DFT results

[PET-OMat-S (machine-learned potential)] rhombohedral NaCl3 [R-3m], [1-100] axis strained uniaxially by -0.5%: volume = 31 Å³ per atom
[G0W0+BSE] COS [R3m]: binding energy of the lowest direct exciton = 4.376 eV, energy of the lowest bright exciton = 7.782 eV, refractive index at 589 nm with excitons = 1.561 [experiment: COS (R3m): refractive index 1.574 (film, at 670 nm, 50 K, two-angle laser interferometry)]
[optB88-vdW] monoclinic Mo4Te5S3 [Cm], [001], [010] shear strain component = +1.5%: calculated band gap = 0.6 eV
[GGA-PBEsol] trigonal Hf6NO [P-3]: formation energy = -1.2 eV per atom
[GGA-PBEsol] AuCu2GaS4 [I-42m], -2% biaxial strain in the (001) plane: reflectance at 589 nm = 4.556 %, refractive index at 589 nm = 1.461, extinction coefficient at 589 nm = 0.258, refractive index at 193 nm = 2.192, extinction coefficient at 193 nm = 1.587
[r2SCAN meta-GGA] cubic AgRu7 [Fm-3m] (remark: doubtful): density of states within about 0.2 eV of the Fermi level = 1.207 states/eV per atom
[rev-vdW-DF2] monoclinic HfZr2TaSe8 [P2/m], [100] axis strained uniaxially by +1.6%: calculated band gap = 0.0 eV
[rev-vdW-DF2] monoclinic Ag3Pd5 [Cm]: density of states within about 0.2 eV of the Fermi level = 0.934 states/eV per atom